Simulation summary

With DFT-HSE06, we obtain for Co3Al2Ge2 in Immm an atomic volume of 12 Å^3/atom. Calculations on tetragonal Fe6Pt4NiPd in I4/mmm, tetragonal with PBEsol+DMFT yield a long-time d-shell moment in the paramagnet (maximum over sites) of 2.660 μB and a max. d-shell μ_inst of 2.853 μB. With MACE-MPA-0 (machine-learned potential), we obtain for Ag2Al2SSe3 in C2 a modulus of rigidity (Hill average) of 16.43 GPa, an isotropic Young's modulus in the Voigt–Reuss–Hill (VRH) scheme of 44.59 GPa, a Poisson's ratio (Hill) of 0.357, a longitudinal acoustic velocity (polycrystalline average) of 4.018 km/s, a transverse elastic wave velocity in the polycrystal of 1.897 km/s and an elastic-constant Debye temperature T_D of 218.9 K. With optPBE-vdW, we obtain for orthorhombic TaNbP2 in Pmm2, orthorhombic ((010)-plane biaxial strain: +1.5%) an atomic volume of 16 Å^3/atom. In experiments on PbHfO3 (perovskite, Pbam), the band gap is 3.4 eV (optical measurement). With TASK, we obtain for rhombohedral lead hafnate in R3m, rhombohedral a computed band gap E_g of 4.7 eV. Experimentally, NaBr (Fm-3m) has a highest zone-centre phonon of 135 cm⁻¹ (film, far-infrared transmission). With DFT-r2SCAN, we obtain for NaCl-type sodium bromide (remark: without LO-TO splitting) an ω_max(Γ) of 139 cm-1. Calculations on Ga3PAs2 in Imm2 with PET-MAD-S 1.6 (machine-learned potential) yield an atomic volume of 22 Å^3/atom. With SCAN+rVV10, we obtain for Ni3Zn in P4/mmm a total magnetic moment per atom of 0.4 Bohr magnetons per atom. Calculations on tetragonal Zr2AgAl in P4/mmm, tetragonal with DFT-HSE06 yield a lowest optical-branch frequency at the BZ center (negative for an imaginary mode) of 109.3 cm-1. With MACE-MPA-0 (machine-learned potential), we obtain for orthorhombic FeNi4 in Immm, orthorhombic a formation energy from the elements of 0.0 eV atom⁻¹. With PET-OMat-S (machine-learned potential), we obtain for rhombohedral KSrP in R-3m, rhombohedral a formation energy from the elements of -0.6 eV atom⁻¹. Calculations on rhombohedral Zr2IrCo3 in R-3m, rhombohedral with DFT-HSE06 yield a N(E) within ~0.2 eV of E_F of 0.810 states/eV per atom. Calculations on trigonal W3TiV2C6 in P3m1, trigonal with DFT-PBEsol yield a bulk modulus B of 344 GPa. With DFT (LDA), we obtain for hexagonal Sc4InN2S in P-6m2, hexagonal a N(E) within ~0.2 eV of E_F of 0.435 states/eV per atom. With DFT-r2SCAN, we obtain for hexagonal RbSrCO3F in P-6m2, hexagonal ((10-10)-plane biaxial strain: +1%) a strain energy per atom of 1.014 meV per atom and an average in-plane normal stress (+ tensile, − compressive) of 0.953 GPa. With vdW-DF-cx, we obtain for orthorhombic magnesium orthogermanate in Imma, orthorhombic (remark: doubtful: it includes the strain energy of another functional's geometry) an energy difference ΔE with respect to the Fd-3m phase of 26.14 meV per atom.